{"compound": "YTiAl4", "space_group": "F-43m", "method": "N12", "remark": "without LO-TO splitting", "top optical phonon [cm⁻¹]": 459}
{"compound": "rhombohedral NbKO3", "space_group": "R3m, no. 160", "system": "biaxially strained by -2% in the (0001) plane", "method": "r2SCAN meta-GGA", "remark": "without LO-TO splitting", "top optical phonon [cm⁻¹]": 612, "experiment": "unstrained NbKO3 (R3m): highest zone-centre phonon 600 cm⁻¹ (A1(TO) frequency)"}
{"compound": "Cd5SSe4", "space_group": "R3m, no. 160", "method": "DFT-LDA", "remark": "without LO-TO splitting", "top optical phonon [cm⁻¹]": 293}
{"compound": "Al3NAs2", "space_group": "I-4m2", "system": "at 12 GPa", "method": "r2SCAN meta-GGA", "remark": "without LO-TO splitting", "top optical phonon [cm⁻¹]": 587}